Simulation summary

crystal; space group; case; functional; atomic volume [A^3/atom]; measured
cubic lithium bismuthide; -; -0.75% uniaxial strain along [111]; r²SCAN; 18.8; -
AlP; R-3m; -; PBE+D3(BJ); 20.8; -
Si2GeC; P3m1; -; GGA-PBE; 15.5; -
A15 Mo3Ga; Pm-3n; -0.75% uniaxial strain along [001]; PET-OMat-S (machine-learned potential); 15.2; unstrained Mo3Ga (Pm-3n): volume = 15.05 Å³/atom (45 K, diffraction)
ordered W0.5Mo0.5Si2; P4/mmm; -1% uniaxial strain along [110]; GGA-PBEsol; 13.2; -
SrCu2O2; I41/amd; -2% biaxial strain in the (110) plane; PET-OMat-S (machine-learned potential); 14.8; -
Au-Cu-Sn compound Au2CuSn; Pmm2; -; GGA-PBEsol; 17.2; -
Y3In5N8 (yttrium indium nitride); Cmm2; +1.2% biaxial strain in the (001) plane; PET-OMAD-S (machine-learned potential); 13.4; -
Rb2PtH6 (rubidium platinum hydride); Fm-3m; -; MACE-MPA-0 (machine-learned potential); 17.0; -
SnFCl; P4/nmm; -; SevenNet-l3i5 (machine-learned potential); 20.5; SnFCl (Pnma): volume = 22.59 Å³/atom (diffraction)
niobium oxytrichloride; P42/mnm; -; PET-OMAD-S+D3(BJ) (machine-learned potential); 21.4; volume = 23.40 Å³/atom (diffraction)
ZrNbC2 (zirconium niobium carbide); R-3m; -; GGA-PBE; 12.1; -
Lu-V-Mo compound LuVMo2; P2/m; -; SevenNet-l3i5 (machine-learned potential); 17.4; -
MoReSe4; P-6m2; at 1.5 GPa; rev-vdW-DF2; 19.6; -
chalcopyrite CdGeAs2; I-42d; -0.75% biaxial strain in the (001) plane; LDA; 24.2; -
Zr2CN; Pmmm; -; MACE-MPA-0 (machine-learned potential); 12.7; -
RuPdGe2 (ruthenium palladium germanide); Pmn21; -1.5% biaxial strain in the (100) plane; GGA-PBE; 15.5; -
ordered InP0.2As0.8; I-4; -1% uniaxial strain along [100]; LDA; 26.7; -
barium monoferrite (BaFe2S4); -; -2% uniaxial strain along [100]; CHGNet 0.3.0 (machine-learned potential); 21.0; -
CoNi4Si10 (cobalt nickel silicide); I4/mmm; -1% biaxial strain in the (001) plane; GGA-PBE; 13.2; -
δ-titanium hydride; -; -; SCAN; 7.0; volume = 7.42 Å³/atom (diffraction)
antimony telluride; R-3m; -; LDA; 31.3; volume = 31.24 Å³/atom (diffraction)
SrAl2HfO6 (strontium aluminum hafnium oxide); R32; -; GGA-PBE; 10.5; -
Ag2CdHgAs2S6; P1; -; LDA; 20.6; -